| formula | space group | system | functional | estimated E_abs (Ce³⁺, lowest 4f→5d) [eV] |
|---|---|---|---|---|
| Rb₂NaYCl₆ | Fm-3m | - | r2SCAN+U ΔSCF, scaled to measurement | 3.57 |
| Sr₂Y₂Hf₂O₉ | P-3c1 | site: Sr | PBEsol ΔSCF, scaled to measurement | 2.84 |
| rhombohedral GdOF | - | - | PBEsol ΔSCF, scaled to measurement | 3.52 |
| GdClF₂ | Cmcm | - | r2SCAN+U ΔSCF, scaled to measurement | 4.65 |
| NaBa₄Al₂B₈O₁₈Br₃ | P4₂nm | - | PBEsol ΔSCF, scaled to measurement | 3.86 |
| LaP₃O₉ | C222₁ | - | r2SCAN+U ΔSCF, scaled to measurement | 4.25 |
| NaSrCaSi4O10F | P-1 | - | r2SCAN+U ΔSCF, scaled to measurement | 3.65 |
| HeSr₃Al₂O₆ | I4/mmm | - | r2SCAN+U ΔSCF, scaled to measurement | 2.89 |
| perovskite GdScO₃ | - | - | PBEsol ΔSCF, scaled to measurement | 3.55 |
| Ca₄Al₂Si₂O₁₁ | C2 | - | r2SCAN+U ΔSCF, scaled to measurement | 3.92 |
| La₂P₄O₁₃ | C222₁ | - | PBEsol ΔSCF, scaled to measurement | 4.19 |
| LiGdO₂ | Pnma | - | PBEsol ΔSCF, scaled to measurement | 2.89 |
| BaCaZnS₃ | Pnma | - | PBEsol ΔSCF, scaled to measurement | 2.92 |
| Ca₃Al₂O₆ | I4/mmm | - | PBEsol ΔSCF, scaled to measurement | 1.73 |
| La2SiO5 | P21/c | - | r2SCAN+U ΔSCF, scaled to measurement | 3.45 |
| Sr₂LaSbO₆ | P2₁/c | - | r2SCAN+U ΔSCF, scaled to measurement | 2.98 |
| Ca₃HfSi₂O₉ | P2₁/c | - | r2SCAN+U ΔSCF, scaled to measurement | 3.36 |
| LaYSiO4(CN2) | P21/c | - | r2SCAN+U ΔSCF, scaled to measurement | 3.53 |
| Ba2LuSbO6 | Fm-3m | - | PBEsol ΔSCF, scaled to measurement | 3.26 |
| BaMg₂Si₂O₇ | Cmcm | - | r2SCAN+U ΔSCF, scaled to measurement | 4.36 |
| SrMg3SiN4 | I41/a | - | r2SCAN+U ΔSCF, scaled to measurement | 2.54 |
| NaCa3Al5SiO13 | P1 | - | r2SCAN+U ΔSCF, scaled to measurement | 3.56 |
| GdAlO₃ perovskite | Pnma | - | r2SCAN+U ΔSCF, scaled to measurement | 3.99 |
| SrSiF₆ | R-3m | - | r2SCAN+U ΔSCF, scaled to measurement | 5.51 |